YSc2Al6 [#191] was studied in MACE-MPA-0 (machine-learned potential), where its volume per atom equals 19.2 Å3/atom.

As measured, BaAg5 (P6/mmm) has a volume of 22.42 Å³/atom (diffraction). BaAg5 [F-43m] was studied in r²SCAN-L, where its volume per atom equals 22.4 Å3/atom.